{"compound": "tetragonal Ag2 Cu1 Sb1 Te4", "space_group": "I-42m", "system": "under uniaxial strain of +2% in the [100] direction", "method": "PBEsol", "remark": "without LO-TO splitting", "highest Γ-point phonon frequency [1/cm]": 176}
{"compound": "trigonal Mo3 Se2 Te6 Zr1", "space_group": "P3m1", "method": "HSE06", "D(E) averaged from about 0.4 eV below to about 0.4 eV above E_F [states/eV per atom]": 0.140}
{"compound": "tetragonal Ca5 Mg1", "space_group": "P4/mmm", "method": "r2SCAN", "D(E) averaged from about 0.4 eV below to about 0.4 eV above E_F [states/eV per atom]": 0.989}
{"compound": "triclinic F4 Mo1 N2", "space_group": "P-1", "system": "P = 2 GPa", "method": "N12-SX", "largest local magnetic moment (spin contribution) [μB]": 1.739}
{"compound": "tetragonal Cu1 Ta8", "space_group": "I4/mmm", "method": "HSE03", "theoretical electronic band gap [eV]": 0.0}
{"compound": "hexagonal Cs1 Lu1 O2", "space_group": "P63/mmc", "method": "WC", "theoretical electronic band gap [eV]": 2.5}
{"compound": "monoclinic Co3 Cs2 K1 Se6", "space_group": "C2/m", "system": "ε_biax = +2.4% in the (100) plane", "method": "HSE06", "frequency of the lowest Γ-point optical mode (negative values denote imaginary frequencies) [1/cm]": 41.74}
{"compound": "tetragonal Cd1 Mg2 Se4 Zn1", "space_group": "I-42m", "method": "r2SCAN", "one-third of the trace of the high-frequency dielectric tensor": 5.218, "directionally averaged long-wavelength refractive index": 2.284, "linear birefringence (e-ray index minus o-ray index)": -0.035}
{"compound": "Na2CdSnSe4", "space_group": "I-4", "method": "r2SCAN", "mean atomic volume [Å3/atom]": 31}
{"compound": "tetragonal Au1 Nb2 Pt1", "space_group": "P4/mmm", "method": "HSE06", "remark": "without LO-TO splitting", "highest Γ-point phonon frequency [1/cm]": 230}
{"compound": "rhombohedral N8 Si3 Sn3", "space_group": "R-3m", "method": "PBEsol", "mean atomic volume [Å3/atom]": 11}
{"compound": "Cd4Hg2S3Te2Se", "space_group": "Cm", "method": "PBEsol", "transverse sound velocity v_t of the polycrystalline aggregate [km/s]": 1.526, "Debye temperature from elastic constants [K]": 167.8}
{"compound": "rhombohedral Ni3 Pt1 Sr2", "space_group": "R-3m", "system": "in the Sr2PtPd3 lattice", "method": "r2SCAN", "mean nearest-neighbor separation [Å]": 2.925, "mean distance d_avg of the 6 nearest atoms from the Ni site [Å]": 2.774}
{"compound": "tetragonal Ca1 In1 S1 Y2", "space_group": "P4/mmm", "method": "r2SCAN", "bulk modulus K [GPa]": 59}
{"compound": "rhombohedral Cl1 F2 Rb1", "space_group": "R-3m", "method": "WC", "theoretical minimum direct band gap [eV]": 3.573}
{"compound": "tetragonal Hf1 Ru2 Ti1", "space_group": "P4/mmm", "method": "rSCAN", "D(E) averaged from about 0.2 eV below to about 0.2 eV above E_F [states/eV per atom]": 0.223}
{"compound": "RhPd5", "space_group": "P4/mmm", "system": "-3% biaxial strain in the (100) plane", "method": "r2SCAN", "mean atomic volume [Å3/atom]": 14}
{"compound": "orthorhombic Al1 Co4 Ga3 Y2", "space_group": "Amm2", "system": "in the Y2Rh4AlGa3 lattice", "method": "r2SCAN", "D(E) averaged from about 0.2 eV below to about 0.2 eV above E_F [states/eV per atom]": 0.556}
{"compound": "rhombohedral Br2 S1 Sr2", "space_group": "R-3m", "method": "rVV10", "mean atomic volume [Å3/atom]": 33}
{"compound": "tetragonal Au1 Mg1 N1 Ni2", "space_group": "P4/mmm", "method": "HSE06", "mean atomic volume [Å3/atom]": 12}
{"compound": "trigonal Cu1 S2 Sc1", "space_group": "P3m1", "method": "HSE06", "theoretical electronic band gap [eV]": 2.0, "observed": "band gap = 1.8 eV (optical absorption)"}
{"compound": "cubic Cd3 Mg1 O4", "space_group": "P-43m", "method": "PBEsol+D3", "frequency of the lowest Γ-point optical mode (negative values denote imaginary frequencies) [1/cm]": 74.42}
{"compound": "rhombohedral B1 Se1", "space_group": "R-3m", "system": "ε_biax = +1.6% in the (0001) plane, all other strains zero", "method": "PET-MAD-S 1.6+D3(BJ) (machine-learned potential)", "frequency of the lowest Γ-point optical mode (negative values denote imaginary frequencies) [1/cm]": 129.2}
{"compound": "trigonal C5 Cr1 Si2 W2", "space_group": "P3m1", "method": "PBEsol", "mean atomic volume [Å3/atom]": 11}
{"compound": "KNaTl2I4", "space_group": "P2/m", "method": "MACE-MPA-0 (machine-learned potential)", "bulk modulus K [GPa]": 13}
{"compound": "cubic Al1 Ca1 Ga1 La1", "space_group": "F-43m", "system": "in the CaMgLaGa lattice", "method": "r2SCAN", "electrical resistivity at 300 K [μΩ cm]": 43}
{"compound": "rhombohedral Na2 O6 Se1 Si1", "space_group": "R3", "system": "ε_biax = +1.5% in the (11-20) plane", "method": "BLYP", "theoretical minimum direct band gap [eV]": 3.059}
{"compound": "trigonal Cr1 F6 Sr1", "space_group": "P312", "method": "r2SCAN", "remark": "doubtful", "reciprocal of the direction-averaged inverse hole effective mass [mₑ]": 6.564}
{"compound": "orthorhombic Ag1 V3", "space_group": "Cmmm", "method": "r2SCAN", "formation enthalpy [eV atom⁻¹]": 0.1}
{"compound": "Ge2S3", "space_group": "R-3m", "method": "rev-vdW-DF2", "mean atomic volume [Å3/atom]": 20}
{"compound": "hexagonal Si1 Ta1 Ti1", "space_group": "P-62m", "method": "PBEsol", "remark": "doubtful", "electrical resistivity at 300 K [μΩ cm]": 98}
{"compound": "hexagonal P1 W1", "space_group": "P63/mmc", "system": "wurtzite starting geometry", "method": "HSE06", "D(E) averaged from about 0.2 eV below to about 0.2 eV above E_F [states/eV per atom]": 0.676, "mean Fermi velocity ⟨v_F⟩ [10⁵ m/s]": 4.780}